First-principles data

Compound; Symmetry; System; experimental value; Functional; Remark; Volume [Å³ per atom]
Mg2Co5NiB2; P4/mbm; -; -; GGA-PBE; -; 10.6
CsCl-type ScRu; -; -; volume = 16.43 Å³/atom (diffraction); GGA-PBE; -; 16.5
Cd4TeSe3; P-43m; -; -; PET-OMat-S (machine-learned potential); -; 31.5
GeSi3; P-4m2; -1% biaxial strain in the (100) plane; -; GGA-PBE; -; 21.0
Hf2TiGeO8; Cm; +1% biaxial strain in the (001) plane; -; SevenNet-0 (machine-learned potential); -; 13.5
Cd2C; Fm-3m; -; -; LDA; -; 15.7
MnFeCo3Ni3; P4mm; +2.25% biaxial strain in the (001) plane; -; MEAM (force field); -; 11.4
4H-tin(IV) sulfide; -; +0.8% biaxial strain in the (0001) plane; -; CHGNet 0.3.0+D3(BJ) (machine-learned potential); -; 22.6
silicon; Ia-3; -1.5% biaxial strain in the (001) plane; unstrained Si (Ia-3): volume = 18.26 Å³/atom (diffraction); GGA-PBE; -; 18.0
FeMnNi; Fmm2; -; -; PET-OMat-S (machine-learned potential); -; 11.3
M'-YTaO4; P2/c; +1.2% biaxial strain in the (010) plane; unstrained YTaO4 (P2/c): volume = 12.22 Å³/atom (diffraction); GGA-PBEsol; -; 12.3
EuPd2Ge2; P4/nmm; at 4 GPa; -; CHGNet 0.3.0 (machine-learned potential); -; 18.9
hexagonal close-packed molybdenum; -; at 6 GPa; Mo (Im-3m) at ambient pressure: volume = 15.59 Å³/atom (diffraction); GGA-PBEsol; -; 15.2
Al3Ni2; R-3m; -; -; GGA-PBEsol; -; 13.3
GeSi5; Imm2; -; -; GFN1-xTB (tight binding); -; 22.4
Ni20B6Sn3; Fm-3m; -1.5% uniaxial strain along [111]; unstrained Ni20B6Sn3 (Fm-3m): volume = 10.26 Å³/atom (diffraction); GGA-PBEsol; -; 10.1
B2 CoFe; Pm-3m; -; volume = 11.66 Å³/atom (diffraction); GGA-PBE; -; 11.5
Al3PAs2; Imm2; -; -; GGA-PBEsol; -; 22.1
MgCuS2; P4mm; -; -; LDA; -; 19.1
VZrCN; R3m; -; -; PET-OMAD-S (machine-learned potential); -; 10.4
Ni6InAs; P4/mmm; +1.2% biaxial strain in the (100) plane; -; GGA-PBE; -; 12.4
cadmium dolomite (MgCdC2O6); -; -0.5% biaxial strain in the (0001) plane; unstrained MgCdC2O6 (R-3): volume = 10.30 Å³/atom (diffraction); GGA-PBE; -; 10.7
HfMnZn; Ama2; -; -; RPBE; doubtful; 16.5
Ag3Ga4; Amm2; -; -; PET-MAD-S 1.6 (machine-learned potential); -; 17.5